Calculated properties

When AgAl3 (Cmcm) is calculated with DFT (r2SCAN), the D(E) averaged from about 0.2 eV below to about 0.2 eV above EF is 0.345 states/eV per atom, the shear modulus (VRH average) is 27.33 GPa, the Hill-averaged Young's modulus is 74.83 GPa, the Poisson's ratio (Hill) is 0.369, the longitudinal acoustic velocity (polycrystalline average) is 5.240 km s⁻¹ and the aggregate shear-wave velocity VS is 2.386 km s⁻¹.
We ran DFT (r2SCAN) on Ag3Sc2Au2Zn (P-4m2) and found that its D(E) averaged from about 0.2 eV below to about 0.2 eV above EF is 0.436 states/eV per atom.
When MnSn (P2_13) is calculated with DFT (LDA), the D(E) averaged from about 0.2 eV below to about 0.2 eV above EF is 0.960 states/eV per atom, the spin polarization near the Fermi level is -45.67 % and the maximum local spin moment is 3.585 Bohr magnetons.
When Al2C (P6_3/mmc) is calculated with PBEsol+D3(BJ), the D(E) averaged from about 0.2 eV below to about 0.2 eV above EF is 0.064 states/eV per atom.
When WSi (P213) is calculated with DFT (LDA), the D(E) averaged from about 0.2 eV below to about 0.2 eV above EF is 0.574 states/eV per atom.
We ran DFT (r2SCAN) on Nb3Ti2Mo4 (P-3m1) (keeping the Nb3W2Mo4 lattice) (remark: doubtful) and found that its D(E) averaged from about 0.2 eV below to about 0.2 eV above EF is 1.039 states/eV per atom.
When Ca2Au (Cmce) (+0.5% uniaxial strain along [100]) is calculated with DFT (LDA), the D(E) averaged from about 0.2 eV below to about 0.2 eV above EF is 0.802 states/eV per atom.
We ran DFT-PBEsol on TaRu2Si (P4/mmm) (keeping the WRu2Si lattice) and found that its D(E) averaged from about 0.2 eV below to about 0.2 eV above EF is 0.717 states/eV per atom and its ⟨vF⟩ is 4.917 10⁵ m/s.
We ran DFT (LDA) on InGaPSb (P3m1) (keeping the InGaAsSb lattice) and found that its D(E) averaged from about 0.2 eV below to about 0.2 eV above EF is 0.159 states/eV per atom and its ⟨vF⟩ is 3.286 10⁵ m/s.
We ran DFT-PBEsol on V2CO (I4_1/amd) and found that its D(E) averaged from about 0.2 eV below to about 0.2 eV above EF is 0.825 states/eV per atom.
We ran DFT-PBEsol on LaNiCu2 (R-3m) (on the lattice of SrNiCu2) and found that its D(E) averaged from about 0.2 eV below to about 0.2 eV above EF is 0.918 states/eV per atom, its ⟨vF⟩ is 2.627 10⁵ m/s, its orientationally averaged unscreened plasma frequency is 3.635 eV, its intraband plasma frequency ωp (E ∥ ab) is 3.982 eV, its Drude plasma energy ħω_p along the c axis is 2.816 eV and its direction-averaged ρλ is 11.94 10⁻¹⁶ Ω m².
When TaPd2Al (P4/mmm) (+2% (001) biaxial strain) is calculated with HISS+SOC, the D(E) averaged from about 0.2 eV below to about 0.2 eV above EF is 0.471 states/eV per atom, the ⟨vF⟩ is 6.461 10⁵ m/s, the strain energy Es is 6.283 meV/atom and the mean in-plane stress σ∥ (positive = tensile) is 4.202 GPa.
We ran hybrid DFT (HSE06) on Sn2Si2CGe3 (Amm2) (uniaxial strain ε = -1.5% along [001]) (remark: doubtful: the k-mesh, or the interpolation on it, may be too coarse) and found that its D(E) averaged from about 0.2 eV below to about 0.2 eV above EF is 0.071 states/eV per atom.
We ran WC on Hf4C2SbP (P-6m2) and found that its D(E) averaged from about 0.2 eV below to about 0.2 eV above EF is 0.458 states/eV per atom.
When ZrNbAlC (P63mc) is calculated with DFT-PBEsol, the D(E) averaged from about 0.2 eV below to about 0.2 eV above EF is 0.328 states/eV per atom, the shear modulus (VRH average) is 108.0 GPa, the Hill-averaged Young's modulus is 264.4 GPa, the elastic stiffness coefficient c11 is 303.9 GPa, the elastic stiffness coefficient c12 is 87.88 GPa and the elastic stiffness coefficient c13 is 98.60 GPa.
When Cu2In (C2/c) is calculated with DFT-PBEsol, the D(E) averaged from about 0.2 eV below to about 0.2 eV above EF is 0.282 states/eV per atom.
When Hf2MoAg (P4/mmm) is calculated with SCAN, the D(E) averaged from about 0.2 eV below to about 0.2 eV above EF is 0.736 states/eV per atom and the ⟨vF⟩ is 4.324 10⁵ m/s.
We ran DFT (LDA) on Y2Cu2GeSn (P-6m2) and found that its D(E) averaged from about 0.2 eV below to about 0.2 eV above EF is 0.354 states/eV per atom.
When PdTeSe4 (C2/m) is calculated with TASK, the D(E) averaged from about 0.2 eV below to about 0.2 eV above EF is 0.204 states/eV per atom.
We ran hybrid DFT (HSE06) on W2MoGeC4 (P3m1) (+0.5% (11-20) biaxial strain) and found that its D(E) averaged from about 0.2 eV below to about 0.2 eV above EF is 0.333 states/eV per atom, its strain energy Es is 0.637 meV/atom and its mean in-plane stress σ∥ (positive = tensile) is 1.874 GPa.
When Pb2GeSSe5 (P3m1) is calculated with r2SCAN-L, the D(E) averaged from about 0.2 eV below to about 0.2 eV above EF is 0.520 states/eV per atom.
We ran HSE06+D3(BJ) on WVS3Se (P3m1) and found that its D(E) averaged from about 0.2 eV below to about 0.2 eV above EF is 0.069 states/eV per atom, its spin polarization near the Fermi level is 19.54 % and its maximum local spin moment is 1.054 Bohr magnetons.
When LaPt2Si (R-3m) is calculated with WC+SOC, the D(E) averaged from about 0.2 eV below to about 0.2 eV above EF is 0.466 states/eV per atom and the ⟨vF⟩ is 5.571 10⁵ m/s.
When cubic perovskite CaFeO3 (Pm-3m) is calculated with DFT-PBEsol, the D(E) averaged from about 0.2 eV below to about 0.2 eV above EF is 0.227 states/eV per atom, the spin polarization near the Fermi level is -35.05 % and the maximum local spin moment is 2.677 Bohr magnetons. In experiments on CaFeO3 (Pnma), the ordered moment is 3.5 μB (for Fe, the larger of two Fe moments, in a spiral model, at 15 K, by neutron diffraction, on a powder).
We ran rev-vdW-DF2 on Mo2Rh (Cmme) and found that its D(E) averaged from about 0.2 eV below to about 0.2 eV above EF is 0.800 states/eV per atom.
We ran HSE12+SOC on Sc2Pb (P6_3/mmc) and found that its D(E) averaged from about 0.2 eV below to about 0.2 eV above EF is 1.008 states/eV per atom.
We ran r2SCAN+SOC on TaAu (Cmme) (under 5 GPa) and found that its D(E) averaged from about 0.2 eV below to about 0.2 eV above EF is 0.674 states/eV per atom and its ⟨vF⟩ is 4.931 10⁵ m/s.
When MoSeTe (P-3m1) (on the lattice of ZrSeTe) is calculated with r2SCAN+rVV10, the D(E) averaged from about 0.2 eV below to about 0.2 eV above EF is 0.563 states/eV per atom, the spin polarization near the Fermi level is 93.34 % and the maximum local spin moment is 1.983 Bohr magnetons.
We ran LAK on Ir3CuAl4 (P4/mmm) and found that its D(E) averaged from about 0.2 eV below to about 0.2 eV above EF is 0.193 states/eV per atom.
When NiAlGe (F-43m) (under 12 GPa) is calculated with DFT (r2SCAN), the D(E) averaged from about 0.2 eV below to about 0.2 eV above EF is 0.308 states/eV per atom and the ⟨vF⟩ is 9.535 10⁵ m/s.
We ran DFT (r2SCAN) on Zr2AgAl (P4/mmm) and found that its D(E) averaged from about 0.2 eV below to about 0.2 eV above EF is 0.832 states/eV per atom, its ⟨vF⟩ is 3.685 10⁵ m/s, its orientationally averaged unscreened plasma frequency is 4.476 eV, its intraband plasma frequency ωp (E ∥ ab) is 4.970 eV, its Drude plasma energy ħω_p along the c axis is 3.272 eV and its direction-averaged ρλ is 11.02 10⁻¹⁶ Ω m².
We ran r2SCAN-L on TiAg3 (P6_3/mmc) (+1% (0001) biaxial strain) and found that its D(E) averaged from about 0.2 eV below to about 0.2 eV above EF is 0.841 states/eV per atom, its spin polarization near the Fermi level is 36.03 % and its maximum local spin moment is 1.059 Bohr magnetons.